Simulation summary

formula & symmetry & system & method & remark & result & experiment \\
\hline
CaYB$_{4}$ & P6/mmm, hexagonal & - & HSEsol+SOC & - & electronic density of states near the Fermi level (within about 0.2 eV) 0.173 states/eV per atom & - \\
CsInF$_{2}$Cl$_{2}$ & P4/mmm, tetragonal & - & PBEsol & - & refractive index at 193 nm 1.827; optical extinction coefficient at a wavelength of 193 nm 0.319; long-wavelength index of refraction (isotropic average) 1.663; birefringence Δn (n$_{e}$ − n$_{o}$) 0.115 & - \\
ordered Si$_{0.5}$Ge$_{0.5}$ & P3m1, trigonal & +3% biaxial strain in the (0001) plane & Tersoff (force field) & without LO-TO splitting & highest-frequency Γ mode without LO–TO splitting 432 cm⁻¹ & Si0.5Ge0.5 (diamond-type random alloy, Fd-3m): highest zone-centre phonon 490 cm⁻¹ (film, 300 K, Raman scattering) \\
Hf$_{2}$GeN$_{4}$ & I-42d, tetragonal & -1.2% uniaxial strain along [001] & BEEF-vdW & - & cell volume per atom 12.9 Å^3/atom & - \\